Simulation summary

| Formula | Symmetry | System | experiment | Theory | Remark | Result |
|---|---|---|---|---|---|---|
| Ti3AuN | Pm-3m, No. 221 | +3% biaxial strain in the (001) plane | - | HSE06 | - | density of electronic states g(E) within roughly 0.2 eV on either side of the Fermi level 0.350 states/eV per atom; spin polarization P close to the Fermi level 29.82 %; max. atomic spin moment m$_{s}$ 0.476 μ_B; elastic strain energy -0.791 meV/atom; mean biaxial stress (tension positive) 7.387 GPa |
| NaLi2Nb3O6 | Cm | - | - | PBEsol | - | formation energy from the elements -2.39 eV atom⁻¹ |
| orthorhombic ordered Ga$_{0.2}$Al$_{0.8}$N | Imm2 | - | - | r2SCAN | - | ρ 3.875 g/cm³; mean nearest-neighbor separation 1.894 angstrom; unit cell dimension a 3.109 angstrom; b 15.54 angstrom; lattice parameter c 4.393 angstrom; N-site bond length averaged over the 4 nearest neighbours 1.903 angstrom |
| monoclinic CaTaNbO$_{6}$ | Cm | - | - | AM05 | doubtful | hole eff. mass (directional harmonic avg.) 1.404 m_e |
| tetragonal ordered Rb$_{1.5}$K$_{0.5}$Po | P$\bar{4}$m2 | - | - | PBEsol | - | hole eff. mass (directional harmonic avg.) 2.075 m_e; polycrystalline shear modulus in the Voigt-Reuss-Hill approximation 5.24 GPa; polycrystalline Young's modulus (Hill) 13.69 GPa; highest Γ-point phonon frequency of the simulation cell 101.3 cm-1; mixing energy relative to K$_{2}$Po and Rb$_{2}$Po in the Fm$\bar{3}$m structure 3.552 meV/atom; Poisson's ratio (Hill) 0.306 |
| PbZn4Te2Se3 | Cm | - | - | LAK | - | calculated band gap 1.74 eV |
| tetragonal SrMg$_{2}$InAl | I4mm | - | - | MS-B86bl | - | density of electronic states g(E) within roughly 0.2 eV on either side of the Fermi level 0.534 states/eV per atom |
| AlN | F-43m | +1% biaxial strain in the (001) plane | unstrained AlN (P63mc): volume 10.43 Å³/atom (diffraction) | TM | - | atomic volume 10.5 Å^3/atom |
| trigonal diindium selenide | P$\bar{3}$m1 | - | - | r2SCAN | - | density of electronic states g(E) within roughly 0.2 eV on either side of the Fermi level 0.288 states/eV per atom; ⟨v$_{F}$⟩ 8.476 10⁵ m/s |
| BSi2P | I-42d | +2.4% uniaxial strain along [100] | - | PBEsol | doubtful: the gap is so narrow that the bands may be crossed or inverted | calculated min. direct gap 0.112 eV |
| tetragonal ordered In$_{0.75}$Ga$_{0.25}$N | P$\bar{4}$m2 | - | - | r2SCAN | - | formation energy from the elements -0.19 eV atom⁻¹ |
| In2Al3As5 | I-4m2 | at 3 GPa | - | rMS-RPBEl | - | atomic volume 24.5 Å^3/atom |
| cubic HfMnCoGe | F$\bar{4}$3m | - | - | GAM | - | polycrystalline P-wave velocity 5.542 km s⁻¹; polycrystalline transverse sound velocity 3.243 km s⁻¹; Debye temperature Θ$_{D}$ from the average sound velocity 451.4 K |
| ZrAl7 | Fm-3m | - | - | HSE06 | doubtful | density of electronic states g(E) within roughly 0.2 eV on either side of the Fermi level 0.487 states/eV per atom |
| orthorhombic beta-lithium metaaluminate | - | - | - | HSE06 | - | softest optical mode frequency at q = 0 (negative if unstable) 199.8 cm-1 |
| trigonal ZrNiCuAl | P$\bar{3}$m1 | - | - | HSEsol | - | density of electronic states g(E) within roughly 0.2 eV on either side of the Fermi level 0.414 states/eV per atom |